| Compound | Space group | Case | Functional | Remark | Result | lab value |
|---|---|---|---|---|---|---|
| ScNbO4 | Cmmm | biaxial ε∥ = -2.4%, (010) plane | PBEsol | - | hole mass (harmonic mean over directions) 2.284 m_e | - |
| TiNi3GeSi3 | Pm | +1.5% biaxial strain in the (001) plane | PBE | - | volume 13.7 Å³ per atom | - |
| MgPtTiO4 | Imma | uniaxial strain ε = -1% along [001] | MACE-MPA-0 (machine-learned potential) | - | volume 12.1 Å³ per atom | - |
| CdIn2GeO6 | P-6m2 | - | SevenNet-l3i5 (machine-learned potential) | - | formation energy -1.31 eV per atom | - |
| BAl3PSbAs2 | Amm2 | - | PBE | - | density 3.763 g/cm³; mean distance to the nearest neighbour 2.277 Å; lattice constant a 3.927 Å; lattice constant b 7.886 Å; lattice constant c 11.24 Å; mean distance from the B site to its 4 nearest neighbours 2.253 Å | - |
| MnS | R-3m | -1.6% biaxial strain in the (0001) plane | PBEsol | - | volume 15.7 Å³ per atom | unstrained MnS (F-43m): volume = 21.95 Å³/atom (diffraction) |
| Sn3PtTe8 | C2/m | - | PBE+D3(BJ) | - | volume 28.5 Å³ per atom | - |
| CrB-type SrSi | - | - | PET-OMat-S (machine-learned potential) | without LO-TO splitting | highest zone-center phonon frequency 352 cm⁻¹ | - |
| Cu2SSe | P3m1 | - | MACE-MPA-0 (machine-learned potential) | - | bulk modulus 66 GPa | - |
| Ag3Zn3Ga2 | P-6m2 | - | MACE-MPA-0 (machine-learned potential) | - | bulk modulus 68 GPa | - |
| Cd3SSeTe | P3m1 | - | Stillinger-Weber (force field) | - | elastic constant C44 26.47 GPa; Poisson's ratio (Hill average) 0.268; longitudinal speed of sound in a polycrystal 3.947 km/s; transverse speed of sound in a polycrystal 2.223 km/s; elastic Debye temperature 240.7 K | - |
| PdNiGeSi | Pmn21 | biaxial ε∥ = -2%, (001) plane | PBEsol | - | volume 13.7 Å³ per atom | - |